crystal & symmetry & case & lab value & theory & remark & result \\
\hline
VZr₂S₃Se₃ & R3, no. 146 & - & - & PBEsol+SOC & - & DOS within ~0.2 eV of EF 0.524 states/eV per atom; maximum spin magnetic moment on a single atom 1.131 μB; magnitude of the largest atomic orbital magnetic moment 0.024 μB \\
titanium carbide (TiC) & P6₃/mmc, no. 194 & 4 GPa & - & DFT-HSE06 & - & theoretical energy gap 0.00 eV \\
Mn2O3 & R-3 & -1% biaxial strain in the (0001) plane & unstrained Mn2O3 (R-3): volume 9.87 Å³/atom (diffraction) & DFT-r2SCAN & - & average volume per atom 9.8 Å^3/atom \\
AuZn₂Sn intermetallic & P4/mmm, no. 123 & - & - & PET-MAD-S 1.6 (machine-learned potential) & - & lowest zone-center optical phonon frequency (negative if imaginary) -39.46 cm^-1 \\
ordered Ta₀.₅Nb₀.₅I₃Br & C2, no. 5 & uniaxially strained by +0.75% along [010] & - & HSE06+D3 & doubtful & directional harmonic mean hole mass ⟨1/mh*⟩⁻¹ 0.761 m_e \\
Ba₂MnZn₂As₂O₂ & I4/mmm, no. 139 & alternating spin-up and spin-down (101) planes & - & DFT-r2SCAN & doubtful: it includes the strain energy of another functional's geometry & energy relative to the FM-initialized state 29.42 meV per Mn atom \\
beryllium zinc selenide (BeZn₃Se₄) & P4̄3m, no. 215 & uniaxially strained by -1.5% along [001] & - & PET-MAD-S 1.6 (machine-learned potential) & - & average volume per atom 21.1 Å^3/atom \\
Ni₅Cu intermetallic & P6̄m2, no. 187 & +1.5% equibiaxial strain in (0001) & - & vdW-DF2 & - & magnetization M 0.43 μB/atom \\
hafnium tungsten titanium oxide (Hf₂WTiO₈) & C222, no. 21 & - & - & PET-OMat-S (machine-learned potential) & - & average volume per atom 13.5 Å^3/atom \\
HgCl2 & Cmc21 & on the lattice of HgBr2 & - & rev-vdW-DF2 & - & effective mass of electrons 0.64 m_e \\
Ca3YNP2 & Immm & -0.75% uniaxial strain along [001] & - & GW (G0W0 from HSE06) & - & theoretical lowest direct bandgap 1.998 eV \\
ordered Hf₀.₇₅Ti₀.₂₅SSe & P3̄m1, no. 164 & +1.5% equibiaxial strain in (0001) & - & DFT (LDA) & - & DOS within ~0.4 eV of EF 0.199 states/eV per atom \\